- hawleyite (cadmium monosulfide): OFR2 G_iso 16.2 GPa, Young's modulus of a randomly oriented polycrystal 44.6 GPa, isotropic Poisson ratio ν 0.381, elastic stiffness c11 74.3 GPa, elastic stiffness c12 56.9 GPa, elastic stiffness c13 56.9 GPa; vs experiment: CdS (P63mc): Young's modulus 42 GPa; CdS (hexagonal, P63mc): shear modulus 15 GPa (293 K, polycrystal average from single-crystal data), Poisson's ratio 0.38 (polycrystal, 293 K)
- B2 MgY: BLYP G_iso 17.7 GPa, Young's modulus of a randomly oriented polycrystal 46.1 GPa, isotropic Poisson ratio ν 0.299, elastic stiffness c11 47.2 GPa, elastic stiffness c12 33.8 GPa, elastic stiffness c13 33.8 GPa; vs experiment: shear modulus 26.8 GPa (Voigt average from measured stiffnesses), C11 53.3 GPa, C12 36.4 GPa
- thenardite-type cadmium orthosilicate: LAK G_iso 44.5 GPa, Young's modulus of a randomly oriented polycrystal 119 GPa, isotropic Poisson ratio ν 0.344, elastic stiffness c11 194 GPa, elastic stiffness c12 70.3 GPa, elastic stiffness c13 133 GPa
- ferrous aluminate spinel: r2SCAN meta-GGA G_iso 83.9 GPa, Young's modulus of a randomly oriented polycrystal 222 GPa, isotropic Poisson ratio ν 0.322, elastic stiffness c11 277 GPa, elastic stiffness c12 174 GPa, elastic stiffness c13 174 GPa; vs experiment: shear modulus 84 GPa (hercynite spinel), Poisson's ratio 0.324 (spinel, 298 K, Hill average from single-crystal constants, ultrasonic pulse), C11 266 GPa (hercynite, spinel, single crystal, 298 K), C12 182.5 GPa (single crystal, MHz ultrasonics)
- 211 MAX phase chromium aluminium carbide: revPBE+D3 G_iso 150 GPa, Young's modulus of a randomly oriented polycrystal 357 GPa, isotropic Poisson ratio ν 0.195, elastic stiffness c11 384 GPa, elastic stiffness c12 75.8 GPa, elastic stiffness c13 112 GPa; vs experiment: shear modulus 116 GPa (sample of density 5.1 g/cm3), Young's modulus 245 GPa (polycrystal, ultrasonic speeds of sound), Poisson's ratio 0.2
- Ca2MgSi2O7 [P-421m]: revTPSS G_iso 36.9 GPa, Young's modulus of a randomly oriented polycrystal 97.3 GPa, isotropic Poisson ratio ν 0.320, elastic stiffness c11 146 GPa, elastic stiffness c12 84.3 GPa, elastic stiffness c13 50.4 GPa; vs experiment: C11 175 GPa (295 K, piezoelectric resonance), C13 66 GPa (295 K, piezoelectric resonance)
- α-Fe2O3 [R-3c]: r2SCAN0 G_iso 104 GPa, Young's modulus of a randomly oriented polycrystal 273 GPa, isotropic Poisson ratio ν 0.308, elastic stiffness c11 401 GPa, elastic stiffness c12 188 GPa, elastic stiffness c13 154 GPa; vs experiment: shear modulus 91 GPa (hematite, 298 K, isotropic average), Young's modulus 228 GPa (298 K), Poisson's ratio 0.311 (298 K), C11 355.9 GPa (single crystal, 298 K, ultrasonic)
- KNbO3 (potassium metaniobate) [Pm-3m]: DFT-LDA G_iso 125 GPa, Young's modulus of a randomly oriented polycrystal 312 GPa, isotropic Poisson ratio ν 0.246, elastic stiffness c11 454 GPa, elastic stiffness c12 81.2 GPa, elastic stiffness c13 81.2 GPa; vs experiment: C11 255 GPa (cubic perovskite), C12 80 GPa (cubic, high-temperature cubic phase)
- zinc aluminate spinel: revPBE G_iso 97.5 GPa, Young's modulus of a randomly oriented polycrystal 247 GPa, isotropic Poisson ratio ν 0.269, elastic stiffness c11 261 GPa, elastic stiffness c12 138 GPa, elastic stiffness c13 138 GPa; vs experiment: shear modulus 95.1 GPa (gahnite, Voigt-Reuss-Hill average, Brillouin scattering), Young's modulus 230 GPa (ceramic), C11 295 GPa (spinel, single crystal, 298 K, Brillouin scattering), C12 163 GPa (spinel, single crystal, 298 K, Brillouin scattering)
- half-Heusler HfNiSn [F-43m]: PBE+D3 G_iso 83.1 GPa, Young's modulus of a randomly oriented polycrystal 207 GPa, isotropic Poisson ratio ν 0.246, elastic stiffness c11 258 GPa, elastic stiffness c12 74.9 GPa, elastic stiffness c13 74.9 GPa; vs experiment: shear modulus 65.9 GPa (half-Heusler, isotropic polycrystal, printed as c44, RUS), Young's modulus 161.1 GPa (half-Heusler, polycrystal, hot-pressed, RUS), Poisson's ratio 0.223 (half-Heusler, polycrystal, hot-pressed)
- YNi2B2C (yttrium nickel borocarbide) [I4/mmm]: revTPSS G_iso 80.7 GPa, Young's modulus of a randomly oriented polycrystal 213 GPa, isotropic Poisson ratio ν 0.320, elastic stiffness c11 299 GPa, elastic stiffness c12 151 GPa, elastic stiffness c13 149 GPa; vs experiment: C11 284 GPa (300 K, time of flight), C12 143.9 GPa (77 K, ultrasonic phase method), C13 125 GPa (single crystal, 300 K, resonant ultrasound spectroscopy)
- bcc elemental barium: SCAN G_iso 5.69 GPa, Young's modulus of a randomly oriented polycrystal 13.9 GPa, isotropic Poisson ratio ν 0.221, elastic stiffness c11 12.0 GPa, elastic stiffness c12 6.4 GPa, elastic stiffness c13 6.4 GPa; vs experiment: shear modulus 4.8 GPa (bcc (A2), 298 K), Young's modulus 12.7 GPa (bcc), Poisson's ratio 0.28 (bcc, polycrystal, derived from measured elastic moduli), C11 12.6 GPa (single crystal), C12 8 GPa (single crystal)
- B21W5 [P63/m]: r2SCAN meta-GGA G_iso 257 GPa
- tellurantimony (diantimony tritelluride): r2SCAN+D3 G_iso 20.2 GPa, Young's modulus of a randomly oriented polycrystal 49.6 GPa, isotropic Poisson ratio ν 0.228, elastic stiffness c11 77.0 GPa, elastic stiffness c12 18.8 GPa, elastic stiffness c13 18.0 GPa; vs experiment: shear modulus 18 GPa (polycrystal, 300 K, resonant ultrasound), Young's modulus 45 GPa (polycrystal, 300 K, resonant ultrasound)
- TbB4 (terbium tetraboride) [P4/mbm]: PBE+D3 G_iso 153 GPa, Young's modulus of a randomly oriented polycrystal 361 GPa, isotropic Poisson ratio ν 0.180, elastic stiffness c11 464 GPa, elastic stiffness c12 80.9 GPa, elastic stiffness c13 37.3 GPa
- Ni2Si [Pnma]: revPBE+D3 G_iso 80.8 GPa, Young's modulus of a randomly oriented polycrystal 216 GPa, isotropic Poisson ratio ν 0.339, elastic stiffness c11 296 GPa, elastic stiffness c12 159 GPa, elastic stiffness c13 153 GPa; vs experiment: Young's modulus 160.88 GPa
- cubic cadmium difluoride: r2SCANh G_iso 35.6 GPa, Young's modulus of a randomly oriented polycrystal 96.7 GPa, isotropic Poisson ratio ν 0.360, elastic stiffness c11 195 GPa, elastic stiffness c12 75.2 GPa, elastic stiffness c13 75.2 GPa; vs experiment: shear modulus 33 GPa, Poisson's ratio 0.358 (fluorite, 295 K, Hill average of single-crystal constants, ultrasonic pulse), C11 184 GPa (fluorite, single crystal, 295 K), C12 66.74 GPa (fluorite, single crystal, 300 K, ultrasonic)
- CuInTe2 [I-42d]: DFT-LDA G_iso 22.5 GPa, Young's modulus of a randomly oriented polycrystal 59.6 GPa, isotropic Poisson ratio ν 0.323, elastic stiffness c11 74.9 GPa, elastic stiffness c12 47.4 GPa, elastic stiffness c13 46.5 GPa; vs experiment: Young's modulus 64 GPa (chalcopyrite, ultrasound), Poisson's ratio 0.313
- eitelite C2MgNa2O6: DFT-LDA G_iso 42.8 GPa, Young's modulus of a randomly oriented polycrystal 110 GPa, isotropic Poisson ratio ν 0.284, elastic stiffness c11 200 GPa, elastic stiffness c12 57.2 GPa, elastic stiffness c13 41.8 GPa
- PbCrO4 (lead(II) chromate) [P21/c]: r2SCAN+D3 (remark: D3 may have made this false) G_iso 22.9 GPa, Young's modulus of a randomly oriented polycrystal 60.1 GPa, isotropic Poisson ratio ν 0.310, elastic stiffness c11 117 GPa, elastic stiffness c12 23.4 GPa, elastic stiffness c13 33.7 GPa
- ZrSi2 [Cmcm]: r2SCANh (remark: perhaps far from converged in the k-mesh) G_iso 105 GPa, Young's modulus of a randomly oriented polycrystal 250 GPa, isotropic Poisson ratio ν 0.190, elastic stiffness c11 255 GPa, elastic stiffness c12 80.3 GPa, elastic stiffness c13 90.0 GPa; vs experiment: Young's modulus 262.82 GPa (293 K), Poisson's ratio 0.22
- A-lanthanum sesquioxide: rVV10 G_iso 41.0 GPa, Young's modulus of a randomly oriented polycrystal 110 GPa, isotropic Poisson ratio ν 0.342, elastic stiffness c11 200 GPa, elastic stiffness c12 120 GPa, elastic stiffness c13 80.4 GPa
- MnWO4 (manganese tungsten oxide) [P2/c]: HSEsol G_iso 56.8 GPa, Young's modulus of a randomly oriented polycrystal 151 GPa, isotropic Poisson ratio ν 0.329, elastic stiffness c11 218 GPa, elastic stiffness c12 103 GPa, elastic stiffness c13 117 GPa
- hcp elemental ruthenium: optB86b-vdW G_iso 205 GPa, Young's modulus of a randomly oriented polycrystal 510 GPa, isotropic Poisson ratio ν 0.244, elastic stiffness c11 597 GPa, elastic stiffness c12 194 GPa, elastic stiffness c13 182 GPa; vs experiment: shear modulus 172.6 GPa, Young's modulus 432 GPa (hcp), Poisson's ratio 0.25 (hcp), C11 562.6 GPa (hcp, single crystal, 298 K), C12 187.8 GPa (hcp, single crystal, 298 K), C13 168.2 GPa (hcp, single crystal, 298 K, adiabatic)